Compound  Space group  System  Method  Magnetic moment per atom [Bohr magnetons per atom]  observed
LiCuVF6  #150  -  PBE+U  0.11  -
MoSeO4  #10  external pressure of 5 GPa  LDA  0.00  -
TiVO4  #31  -  LDA  0.16  -
EuB6  #221  -  LDA  0.99  saturation moment per atom = 1 μB (cubic hexaboride)